Calculated properties

We ran DFT-r2SCAN on the (111) surface of BiScO3 (space group C2/c) and found that its ionisation energy is 5.51 eV.

When tetragonal Mg8Ga (space group #139) is calculated with DFT-r2SCAN, the K_0 is 42 GPa.

We ran DFT-r2SCAN on hexagonal Sc3Pd2In3(10-11) surface (space group #189) and found that its surface formation energy is 1.29 J/m^2.

Experiment gives K2Te3 (Pnma) a volume of 38.32 Å³/atom (diffraction). We ran r²SCAN+rVV10 on orthorhombic K2Te3 (potassium tritelluride) (space group #62) and found that its atomic volume is 36.8 Å^3/atom.

When SrSc2O4 (space group Cmcm) is calculated with Boltzmann equation in r²SCAN, the ratio of coherence conductivity κ_c to total lattice thermal conductivity κ_L at 300 K (BTE with the r2SCAN functional) is 4.91 %, the κ_L anisotropy (max/min) at 300 K from the r²SCAN phonon BTE is 1.63, the minimum principal component of κ_ph(300 K) from the BTE at the r²SCAN level is 6.94 W/(m·K), the mean relative phonon linewidth at 300 K (BTE, r2SCAN) is 1.93 %, the mean κ_lat at T = 300 K obtained by solving the phonon Boltzmann equation with r2SCAN force constants is 8.70 W/(m·K) and the r2SCAN orientationally averaged lattice thermal conductivity κ_lat for 20 nm grains at 300 K is 4.04 W/(m·K).

We ran DFT-r2SCAN on rhombohedral Sr3Ga2O6(10-11) surface (space group #166) (remark: may be polar) and found that its surface formation energy is 1.18 J/m^2.

We ran r²SCAN+rVV10 on monoclinic V8O (space group #12) and found that its mass per unit volume is 6.32 g/cm³, its decomposition energy (negative if stable) is 11 meV atom⁻¹, its cohesion energy is 5.25 eV atom⁻¹ and its density of states at the Fermi energy is 0.89 per eV per atom.

When orthorhombic Rb3AuSn4 (space group #59) is calculated with DFT-HSE06, the calculated smallest direct band-gap energy E_g,dir is 1.12 eV.

We ran DFT-r2SCAN on hexagonal InZr3N2 (space group #194) and found that its K_0 is 169 GPa.

Experiment gives CsCuO2 (Cmcm) a volume of 21.59 Å³/atom (diffraction). When CsCuO2 (space group Cmcm) is calculated with r²SCAN+U, the atomic volume is 21.9 Å^3/atom.

We ran DFT-r2SCAN on tetragonal CuIn3P2S2 (space group #115) and found that its K_0 is 70 GPa.

When tetragonal ScTaGe (space group #129) is calculated with DFT-r2SCAN, the K_0 is 127 GPa.